Computed values

Ru2Ir3Zn (P4/mmm), (110) surface, 7.6 Å film | DFT (r2SCAN) | density of states within about 0.2 eV of the Fermi level: 1.081 states/eV per atom
trigonal HfTaS2Se2 (P-3m1), I at the Se position, 1 in 8 | rev-vdW-DF2 | density of states within about 0.4 eV of the Fermi level: 0.335 states/eV per atom
Ag8Al3 (C2/m), (001) surface, 10.1 Å film | MACE-MPA-0 (machine-learned potential) | surface energy: 1.00 J/m²
monoclinic Ta3NbO10 (tantalum niobium oxide) (Pm) | DFT (r2SCAN) | density: 5.466 g/cm³ | mean distance to the nearest neighbour: 1.859 Å | lattice constant a: 5.627 Å | lattice constant b: 3.564 Å | lattice constant c: 12.05 Å | β of the conventional cell: 90.02 °
tetragonal MnBi2S4 (manganese bismuth sulfide) (I41/amd), Fe at the Mn position, 1 in 4 | DFT (r2SCAN) | net spin moment of the cell: 1 μB | largest spin moment on one atom: 4.341 μB
rhombohedral Y8Pt3PSe4 (R-3m) | HISS | density of states within about 0.4 eV of the Fermi level: 0.515 states/eV per atom
hexagonal Mg-Cu-Al compound Mg2CuAl (P63/mmc), (0001) slab, 12.6 Å film | HSEsol (remark: doubtful: it includes the strain energy of another functional's geometry) | surface energy: 0.85 J/m²
H3CdSI3 (P1), sheet, 4 layers | DFT-LDA | hole mass (harmonic mean over directions): 1.511 m_e
CuPbAsO4 (P-1) | HSE12 | computed widest gap near the Fermi level: 3.722 eV | computed gap between filled and empty levels: 3.722 eV
monoclinic Cu2HgSiS2Se2 (C2), vanadium at the Si position, 1 in 4 | DFT (r2SCAN) | lattice constant a: 11.94 Å | lattice constant b: 5.616 Å | lattice constant c: 5.623 Å | mean distance from the doped site to its 4 nearest neighbours: 2.300 Å | change in volume per atom: 0.682 %
cubic Sr-Ca-Ir compound Sr2Ca6Ir (Fm-3m), (1 1 1) slab, 19.5 Å film | hybrid DFT (HSE06) (remark: doubtful) | density of states within about 0.2 eV of the Fermi level: 0.634 states/eV per atom
tetragonal PtS (platinum sulfide) (P42/m), I at the S position, 1 in 16 | DFT (r2SCAN) | lattice constant a: 6.520 Å | lattice constant c: 6.667 Å | mean distance from the doped site to its 4 nearest neighbours: 2.553 Å | change in volume per atom: 2.951 %
trigonal Pt-In compound Pt2In3 (P-3m1), Mo at the In position (6-fold site), 1 in 18 | DFT (r2SCAN) | lattice constant a: 4.569 Å | lattice constant c: 5.554 Å | mean distance from the doped site to its 6 nearest neighbours: 2.813 Å | change in volume per atom: -0.167 %
LiO8 (P-1), Na substituting for Li, 1 in 4 | SOGGA (remark: doubtful: it includes the strain energy of another functional's geometry) | substitution energy: 0.23 eV
monoclinic Ga2TeSe (C2/m), 2D slab, 3 layers | rVV10 | computed smallest direct gap: 0.574 eV [experimental value: GaTe0.5Se0.5 (alloy, monoclinic, C2/m): band gap = 1.8 eV (nanostructure, photoluminescence)]
orthorhombic Sn4Sb3Te (Cmmm), neutral Sn vacancy (next to 5 Sb and 1 Te), 32-atom cell, from the pure elements | hybrid DFT (HSE06) (remark: doubtful: it includes the strain energy of another functional's geometry) | defect formation energy: 0.97 eV
RuTlOCl4, neutral Tl vacancy in a sheet, 28-atom cell, from the pure elements | r2SCAN+SOC | defect formation energy: 2.20 eV
Ti4Al (Imma), (100) surface, 8.8 Å film | DFT (PBEsol) | work function: 4.28 eV
Fe3Al2Si3 (P-1), C substituting for Si (6-fold site), 1 in 12 | DFT (PBEsol) | computed gap between filled and empty levels: 0.179 eV
Ba2PoMnO6 (Fm-3m), (110) surface, 11.6 Å film | DFT (PBEsol) (remark: not the ground state) | surface energy: 1.10 J/m²
LaMnAl3 (Pm-3m) | DFT (r2SCAN) | Poisson's ratio (Hill average): 0.225 | longitudinal speed of sound in a polycrystal: 6.074 km/s | transverse speed of sound in a polycrystal: 3.618 km/s | elastic Debye temperature: 442.7 K
orthorhombic Ba-Au-Ag-Zn compound Ba2Au4AgZn3 (C222), Li at the Zn position (4-fold site), 1 in 9 | SOGGA | density of states within about 0.4 eV of the Fermi level: 0.403 states/eV per atom
Zr3O (P6322), H substituting for O, 1 in 6 | SevenNet-l3i5 (machine-learned potential) | substitution energy: 4.69 eV
cubic Ta4InSe4S4 (F-43m) | PET-MAD-S 1.6 (machine-learned potential) | lowest optical phonon at the zone centre (negative if imaginary): 58.39 cm⁻¹